Within PBEsol, AlB2-type ZrB$_{2}$ is found to have a formation enthalpy of -1.08 eV atom⁻¹. When it is measured, the formation enthalpy is -76.7 kcal/mol (298 K).

the hafnium titanium carbide Hf$_{2}$TiC$_{3}$ (space group P$\bar{3}$m1, No. 164) was studied in PBEsol, where its a equals 3.194 Å, its lattice parameter c equals 7.786 Å, its density equals 10.64 g/cc and its nearest-neighbor distance averaged over all atoms equals 2.243 Å.

Within PBEsol, the iridium antimonide Ir$_{2}$Sb (space group Fm$\bar{3}$m, No. 225) is found to have a resistivity ρ at 300 K of 4.7 uOhm cm.

Within PBEsol, fluorite-type PtGa$_{2}$ (space group Fm$\bar{3}$m, No. 225) is found to have a density of 10.70 g/cc, a nearest-neighbor distance averaged over all atoms of 2.564 Å, an a of 5.922 Å and a mean bond length between the Pt site and its 8 nearest neighbours of 2.564 Å. When it is measured, a = 5.92 Å (fluorite, 298 K).

Within AM05, the scandium silver selenide ScAgSe$_{2}$ (space group P$\bar{3}$m1, No. 164) is found to have a hole effective mass (harmonic mean over directions) of 0.240 m_0.

chalcopyrite-type LiPN$_{2}$ was studied in HSE06@PBE, where its calculated smallest direct gap equals 5.949 eV.

diamond cubic Si (space group Fd-3m) (at 2 GPa) was studied in SCC-DFTB (tight binding), where its calculated smallest direct gap equals 1.481 eV. When Si (Fd-3m) at ambient pressure is measured, the smallest direct gap is 3.4 eV (298 K, at Γ).

Within revPBE, rock-salt KBr (space group Fm-3m) is found to have a calculated smallest direct gap of 4.675 eV. Experiment gives it a band gap of 7.4 eV.

the strontium gallium tin hydride SrGaSnH (space group P3m1, No. 156) (uniaxial [0001] strain of +3%) was studied in PBEsol, where its elastic tensor component C$_{33}$ equals 49.97 GPa, its elastic tensor component C$_{44}$ equals 28.36 GPa, its energy difference ΔE with respect to the unstrained lattice equals 2.715 meV per atom, its uniaxial stress (tension positive) equals 1.389 GPa, its Poisson's ratio ν$_{H}$ in the Hill approximation equals 0.197 and its longitudinal wave speed c$_{L}$ in a polycrystal equals 3.959 km/s.

the cadmium chloride CdCl$_{2}$ (space group R$\bar{3}$m, No. 166) (at 6 GPa) was studied in HSE06@PBE, where its calculated band gap equals 4.75 eV. When CdCl2 (R-3m) at ambient pressure is measured, the band gap is 6.4 eV (single crystal, near-normal-incidence reflectance).

Within PBEsol, L1₁-ordered PtCu ((0001)-plane biaxial strain: +3%, cell clamped out of plane) is found to have a nearest-neighbor distance averaged over all atoms of 2.658 Å, a d$_{min}$(Cu–first shell) of 2.658 Å and a d$_{max}$ from Cu to its first coordination shell of 2.786 Å.

the zinc oxide ZnO ((0001)-plane biaxial strain: -2.25%, cell clamped out of plane) was studied in GW (G0W0 from PBE), where its calculated smallest direct gap equals 2.135 eV. When unstrained ZnO (wurtzite, P63mc) is measured, the band gap is 3.37 eV (bulk).

Within PBEsol, CuPd3 (space group Pm-3m) is found to have a longitudinal wave speed c$_{L}$ in a polycrystal of 4.904 km/s, a speed of sound (shear waves, polycrystal) of 2.308 km/s and an elastic-constant Debye temperature T$_{D}$ of 322.3 K.

HfTiC2 (space group P4/mmm) was studied in PET-OMAD-S (machine-learned potential), where its B$_{0}$ equals 248 GPa.

hcp Re (space group P63/mmc) was studied in PBE, where its atomic volume equals 14.9 Å^3/atom. As measured, Re (P63/mmc) has a volume of 14.71 Å³/atom (diffraction).

C1 N2 Nb1 Ta2 (space group P3m1, No. 156) was studied in PBEsol, where its density of states N(E) averaged over approximately E$_{F}$ ± 0.2 eV equals 0.400 states/eV per atom, its arithmetic mean of the Voigt and Reuss shear moduli equals 217.7 GPa, its Hill-averaged Young's modulus equals 536.4 GPa, its elastic tensor component C$_{11}$ equals 610.5 GPa, its elastic tensor component C$_{12}$ equals 205.4 GPa and its elastic tensor component C$_{13}$ equals 135.8 GPa.

NiAs-type VP (space group P6$_{3}$/mmc, No. 194) was studied in r2SCAN, where its formation enthalpy equals -0.89 eV atom⁻¹. In the lab, it shows a formation enthalpy of -255.2 kJ/mol (298 K).

the tin cadmium selenide SnCdSe$_{2}$ (space group R$\bar{3}$m, No. 166) was studied in PBEsol, where its atomic volume equals 24.4 Å^3/atom.

Within LDA, L12 Pt3Sn (space group Pm-3m) (at 3 GPa) is found to have an atomic volume of 15.5 Å^3/atom. In experiments on Pt3Sn (Pm-3m) at ambient pressure, the volume is 16.00 Å³/atom (diffraction).

Al1 Ba1 Ge1 H1 (space group P3m1, No. 156) (+1.6% [0001] uniaxial strain, lateral dimensions fixed) was studied in SevenNet-0 (machine-learned potential), where its energy difference ΔE with respect to the unstrained lattice equals 0.768 meV per atom and its uniaxial stress (tension positive) equals 0.698 GPa.

antifluorite K$_{2}$Te was studied in GW (G0W0 from PBE), where its calculated smallest direct gap equals 3.788 eV.

α-GeTe (space group R3m, No. 160) (uniaxial [1$\bar{1}$00] strain of -1%) was studied in PBE, where its calculated smallest direct gap equals 0.844 eV.

Within PBEsol, Ba (space group Im-3m) (+2.4% uniaxial strain along [111]) is found to have an atomic volume of 59.4 Å^3/atom. Measurements on unstrained Ba (Im-3m) find a volume of 63.44 Å³/atom (300 K, diffraction).

Within PBE, wurtzite ZnS ((0001) biaxial strain, ε = +1.5%) is found to have an atomic volume of 20.7 Å^3/atom. Measurements on unstrained ZnS (P63mc) find a volume of 19.81 Å³/atom (diffraction).

zinc-blende GaP (space group F-43m) (at 1.5 GPa) was studied in RPBE, where its hole effective mass (harmonic mean over directions) equals 0.199 m_0. As measured, GaP (F-43m) at ambient pressure has a hole mass of 0.5 m_e (mean value).

Within PBEsol, the indium gallium nitride InGaN$_{2}$ (space group P3m1, No. 156) ((0001) biaxial strain, ε = -1%) is found to have an elastic tensor component C$_{33}$ of 328.7 GPa, an elastic tensor component C$_{44}$ of 58.17 GPa, an energy difference ΔE with respect to the unstrained lattice of 2.961 meV per atom, a mean biaxial stress (tension positive) of -3.117 GPa, a Poisson's ratio ν$_{H}$ in the Hill approximation of 0.309 and a longitudinal wave speed c$_{L}$ in a polycrystal of 6.228 km/s.

LiZnN (space group F-43m) (at 15 GPa) was studied in LDA, where its lowest q = 0 optical phonon frequency ν$_{opt}$ (minus sign if imaginary) equals 417.0 cm^-1.

Within PBEsol, the zirconium oxide ZrO$_{2}$ (space group P4$_{2}$/nmc, No. 137) (uniaxial [110] strain of +3%) is found to have an atomic volume of 11.3 Å^3/atom. Experimentally, unstrained ZrO2 (P42/nmc) has a volume of 11.16 Å³/atom (diffraction).

Within PBEsol, MgZnTe2 (space group P-4m2) is found to have an elastic tensor component C$_{33}$ of 60.23 GPa, an elastic tensor component C$_{44}$ of 20.25 GPa, a Poisson's ratio ν$_{H}$ in the Hill approximation of 0.335, a longitudinal wave speed c$_{L}$ in a polycrystal of 3.716 km/s, a speed of sound (shear waves, polycrystal) of 1.853 km/s and an elastic-constant Debye temperature T$_{D}$ of 198.0 K.

Within rev-vdW-DF2, K2PdBr4 (space group P4/mmm) (on the lattice of K2PdCl4) is found to have a calculated band gap of 0.71 eV. In the lab, unstrained K2PdBr4 (P4/mmm) shows an optical gap of 1.82 eV (single crystal, 8 K, optical absorption).

Within EAM (force field), the W-Ta compound WTa$_{3}$ (space group P4/mmm, No. 123) is found to have an atomic volume of 17.4 Å^3/atom.

Al3 As1 N2 (space group I$\bar{4}$m2, No. 119) was studied in PET-MAD-S 1.6 (machine-learned potential), where its formation enthalpy equals -0.98 eV atom⁻¹.